CuNi₂O₄ (space group Fd3̄m), neutral vacant Ni site (VNi), 28 atoms per supercell, pure elements as reference | revTPSS (remark: doubtful: it includes the strain energy of another functional's geometry) | energy of formation 2.94 eV
LaYGeI₂ (space group R3m), free-standing 2D crystal, 1 ML | MACE-MPA-0+D3(BJ) (machine-learned potential) | cleavage energy E_cl 0.31 J/m²
orthorhombic platinum silicide | DFT-PBEsol | average volume per atom 14.9 Å^3/atom [measured: volume 14.79 Å³/atom (diffraction)]
Ag₂GeS₃ (space group Cmc2₁), (100) facet, 5.8 Å thick | DFT-PBEsol | computed electronic band gap 1.51 eV [measured: bulk Ag2GeS3 (Cmc21): band gap 2.04 eV (powder, UV-vis diffuse reflectance)]
NbAsP (space group C2/m), (100) facet, 15.8 Å thick | DFT-PBEsol | work function Φ 3.75 eV
Li₃Al₂, (101̄1) slab, thickness ≈ 11 Å, indexed as {411} in the underlying cubic cell, Zn substituted for the outermost Li | DFT-PBEsol | near-Fermi-level density of states (DOS, window half-width ≈ 0.2 eV) 0.257 states/eV per atom
ordered W₀.₅Mo₀.₅S₂, Ga at the W position (GaW) in a sheet, x_Ga = 25% | DFT-PBEsol (remark: doubtful: the moment doesn't fit the electron count, so bands are partly filled on this k-mesh) | computed maximum bandgap in the neighbourhood of the Fermi energy 0.944 eV | computed occupied-unoccupied gap 0.000 eV
ordered Ge₀.₅SiSn₀.₅C (space group P3m1) | DFT-PBEsol | unit-cell parameter a 3.492 angstrom | unit-cell edge length c 17.60 angstrom
Ge₄HfSn₂SiO₁₆ (space group P1) | DFT-r2SCAN | effective mass of electrons 0.57 m0
ZrW₆ (space group Fmmm) | MACE-MPA-0 (machine-learned potential) | average volume per atom 16.8 Å^3/atom
ordered Ge₁.₅Si₁.₅N₄ (space group Pm) | DFT-r2SCAN | unit-cell parameter a 7.810 angstrom | b lattice parameter 2.993 angstrom | unit-cell edge length c 7.838 angstrom
ScInN2 (space group P3m1), (11-20) surface, 8.9 Å film | DFT-r2SCAN | average distance from each atom to its closest neighbor 2.074 angstrom | film thickness (nucleus to nucleus) 7.122 angstrom | shortest interatomic contact 2.003 angstrom
Si3GeC2 (space group P21) | DFT-PBEsol | unit-cell parameter a 3.269 angstrom | b lattice parameter 10.86 angstrom | unit-cell edge length c 5.089 angstrom | density 3.511 g cm⁻³ | average distance from each atom to its closest neighbor 1.922 angstrom | average nearest-neighbor distance around Ge (CN = 4) 2.126 angstrom
Ga₂NP (space group P3m1), (0001) biaxial strain, ε_∥ = -2% | DFT-PBE | unit-cell parameter a 3.484 angstrom | unit-cell edge length c 5.955 angstrom
Sn2Si3C4Ge (space group Cm) | optB88-vdW | near-Fermi-level density of states (DOS, window half-width ≈ 0.4 eV) 0.110 states/eV per atom
CdZn₂SeTe₂ (space group P3m1) | PET-MAD-S 1.6 (machine-learned potential) | incompressibility 45 GPa
wurtzite GaN (space group P63mc), (10-10) surface, 5.5 Å film | DFT (LDA) (remark: doubtful: it includes the strain energy of another functional's geometry) | surface energy per unit area 1.96 J/m²
TiGePTe2 (space group R3m), sheet, 1 layer | DFT (LDA) | cleavage energy E_cl 0.39 J/m²
ordered Ga₁.₅Al₀.₅O₃ (space group Cm), N at the O position (NO) (site 3 of 6), x_N = 16.7% | DFT-PBEsol (remark: doubtful: the moment doesn't fit the electron count, so bands are partly filled on this k-mesh) | total magnetic moment per cell 0.667 Bohr magnetons | maximum site-projected spin moment 0.270 Bohr magnetons
SrLi₃ (space group Fm3̄m) | LDA (VWN) (remark: doubtful: it includes the strain energy of another functional's geometry) | alloy formation energy referenced to the Im3̄m phases of strontium and lithium 86.85 meV per atom
Nb3W2C2N3 (space group P3m1) | SevenNet-l3i5 (machine-learned potential) | heat of formation -0.45 eV per atom
NbMoS2Se2 (space group P3m1), neutral Se vacancy (next to 3 Nb), 24-atom cell | PBE+D3(BJ) (remark: doubtful) | near-Fermi-level density of states (DOS, window half-width ≈ 0.4 eV) 0.260 states/eV per atom
half-Heusler niobium iron antimonide, neutral interstitial Cu atom (Cuᵢ), simulation box of 24 atoms | mBJ (remark: doubtful: the moment doesn't fit the electron count, so bands are partly filled on this k-mesh) | total magnetic moment per cell 0.778 Bohr magnetons | maximum site-projected spin moment 0.243 Bohr magnetons
beta-molybdenum monoboride | DFT-PBEsol | near-Fermi-level density of states (DOS, window half-width ≈ 0.2 eV) 0.449 states/eV per atom | average v_F 5.807 10⁵ m/s